Calculated properties

cubic Li₂VNbO₆ (No. 225) by WC (remark: doubtful) -> electron effective mass 0.37 m₀
monoclinic Sr₂NbSnO₆ (No. 12) by GGA-PBE -> formation energy -2.51 eV/atom
WAl4 (Cm), -1% biaxial strain in the (010) plane by PET-OMat-S (machine-learned potential) -> E_strained − E_unstrained 2.316 meV/atom, average in-plane stress (tensile positive) -2.490 GPa
ferberite (FeWO4) (P2/c), no spin by GGA-PBE -> unit-cell edge length a 4.430 Å, unit-cell parameter b 5.589 Å, lattice constant c 4.944 Å, density 8.238 g/cm³, average nearest-neighbor distance ⟨dNN⟩ 1.911 Å; vs lab value: FeWO4 (P2/c): a = 4.742, b = 5.716, c = 4.971 Å (single crystal, 300 K, single-crystal XRD, on the paper's own axes); FeWO4 (ferberite, P2/c): density 7.549 g/cm³ (X-ray)
rhombohedral AgInTe₂ (silver indium ditelluride) (No. 160), -2.4% biaxial strain in the (11-20) plane by GGA-PBEsol -> lattice constant c 18.88 Å, density 7.592 g/cm³, average nearest-neighbor distance ⟨dNN⟩ 2.825 Å, smallest first-neighbour distance of tellurium 2.759 Å, longest Te bond length in the first coordination shell 2.981 Å, lattice strain Δd/d0 of the (112̄0) planes 3.180 %; vs lab value: unstrained AgInTe2 (chalcopyrite, I-42d): density 6.12 g/cm³ (X-ray)
trigonal TiSi₂C₂Sn (No. 156) by rVV10 -> average DOS within approximately ±0.2 eV of the Fermi level 0.480 states/eV per atom
rhombohedral Zr₃Si₃N₈ (No. 146), on the lattice of Zr3Ge3N8 by HSE06@PBE -> calculated smallest valence-to-conduction band gap at the same k-point 3.144 eV
hexagonal InGaO₃ by HSE -> calculated smallest valence-to-conduction band gap at the same k-point 3.479 eV; vs lab value: InGaO3 (β-Ga2O3 type, C2/m): band gap 3.3 eV (approximate)